Computed values

Compound & Symmetry & Method & Result & experiment \\
\hline
pyrochlore yttrium iridate & - & r²SCAN, with independent particles & film's extinction coefficient k at 365 nm 0.37; film's refractive index n at 365 nm 2.98 & - \\
monoclinic SnZnCu$_{2}$Te$_{3}$S & Cm & r²SCAN+rVV10 & transmittance of daylight through a film 10 nm thick 54 %; plasmonic quality −ε1/ε2 at 633 nm 0.00; reflectance at 633 nm 29 %; contrast of the reflectance between polarisations at 633 nm 2 points; mean ε2 of the transitions between bands from 800 to 2500 nm 5.9; mean absorption of a small sphere in water from 700 to 1350 nm 4.0 μm² per μm³ & - \\
monoclinic PtFeCa$_{2}$O$_{6}$ & P2$_{1}$/c & Boltzmann equation in r²SCAN+U & share of the lattice thermal conductivity that is tunnelling between modes at 300 K by the Boltzmann equation in r2SCAN+U 8.70 %; mean width of the phonons, as a share of their frequency, in r2SCAN+U at 300 K 2.2 % & - \\
tetragonal ZnCdTe$_{2}$ & I$\bar{4}$2d & Boltzmann equation in r²SCAN & share of the lattice thermal conductivity that is tunnelling between modes at 300 K by the Boltzmann equation in r2SCAN 2.00 %; ratio of the best direction's lattice thermal conductivity to the worst's at 300 K by the Boltzmann equation in r2SCAN 1.09; lattice thermal conductivity in its worst direction at 300 K by the Boltzmann equation in r2SCAN 5.20 W/(m K); mean width of the phonons, as a share of their frequency, at 300 K by the Boltzmann equation in r2SCAN 1.40 %; mean lattice thermal conductivity in r2SCAN at 300 K 5.5 W/(m K) & Cd0.5Zn0.5Te (alloy, F-43m): thermal conductivity 2.473 W/(m K) (295 K, photopyroelectric diffusivity and effusivity) \\
antifluorite disodium oxide & - & r²SCAN0 & magnetic moment 0.00 μB/atom & - \\
tetragonal GaPd$_{4}$Mn$_{2}$Sb & P4/mmm & r2SCAN & shear modulus 27 GPa; Young's modulus 76 GPa & - \\
ZnHf2O5 & Cmcm & HSE06 & formation energy -3.05 eV/atom & - \\
tetragonal Ga$_{4}$GeSb$_{2}$Se & I$\bar{4}$ & r2SCAN & static dielectric constant 16.9 & - \\